DFT results

Q: What does HSE06 give for Cr3O5 (C2/c, #15)?
A: The volume is 10 Å3/atom.

Task: estimate the r²SCAN result for Ag2GaBO4 (P-1).
Answer: density ρ 6.59 g/cm^3 and E_coh per atom 4.76 eV per atom

Task: estimate the r²SCAN result for Ti3Mo13 (Amm2, #38).
Answer: E_f -0.1 eV per atom

Task: estimate the r2SCAN+rVV10 result for La2CuScS5 (Pnma) (no spin).
Answer: density ρ 4.83 g/cm^3 and E_coh per atom 5.64 eV per atom

Task: estimate the r2SCAN+U result for Cu2NiF8 (P2/c, #13).
Answer: K0 87 GPa

Task: estimate the r²SCAN result for Li6Nb4Mn5H30 (I-4, #82).
Answer: volume 7 Å3/atom

Task: estimate the diffusion Monte Carlo on cohesion (with LDA's fixed nodes, against r2SCAN) result for wurtzite beryllium sulphide.
Answer: change in cohesive energy on going from DFT to diffusion QMC -0.20 eV per atom

Q: What does r²SCAN give for Cu2Ga (R-3m, #166) (treated as non-magnetic)?
A: The E_f is -0.1 eV per atom.

Q: What does r²SCAN give for MnCoP2 (Pmn21, #31)?
A: The highest magnetic moment on any atom is 1.67 μB, the saturation magnetic polarisation Js is 0.00 T, the absolute spin polarisation at the Fermi level is 0.00 % and the lowest energy among non-FM spin configurations, referenced to FM is -24 meV per magnetic atom.

Task: estimate the HSE06 result for scandium orthovanadate (ScVO4) (P21, #4).
Answer: theoretical energy gap 3.2 eV
In experiments on ScVO4 (I41/amd), the optical gap is 3.49 eV (77 K, lowest band of the luminescence excitation spectrum).

Task: estimate the r²SCAN result for NaLaScTaO6 (Pc, #7).
Answer: E_f -3.4 eV per atom

Task: estimate the r²SCAN result for the (0001) surface of Be19B2C9 (P63mc).
Answer: surface energy σ 1.5 J m-2

Q: What does HSE06+D3 give for diarsenic trioxide (As2O3) (Cc, #9)?
A: The theoretical direct band gap is 5.32 eV, the density ρ is 4.10 g/cm^3 and the formation energy with respect to competing phases is 13 meV/atom.
In the lab, As2O3 (arsenolite, Fd-3m) shows a density of 3.87 g/cm³ (298 K, X-ray density). In the lab, As2O3 (monoclinic, P21/c) shows a band gap of 4.0 eV.

Q: What does r2SCAN+rVV10 give for 2Ha-tantalum(IV) selenide (treated as non-magnetic)?
A: The volume is 22 Å3/atom.
Experiment gives TaSe2 (P63/mmc) a volume of 21.58 Å³/atom (diffraction).

Q: What does AFQMC on the volume (with the RPA's size correction) give for potassium hexafluoroantimonate(V) (KSbF6) (Fm-3m, #225)?
A: The equilibrium volume V0 from auxiliary-field QMC is 22.66 Å3/atom and the AFQMC volume correction is -2.2 %.

Task: estimate the r2SCAN+rVV10 result for Mg2SeBr2 (R-3m).
Answer: density ρ 3.97 g/cm^3, formation energy with respect to competing phases 2 meV/atom and E_coh per atom 3.47 eV per atom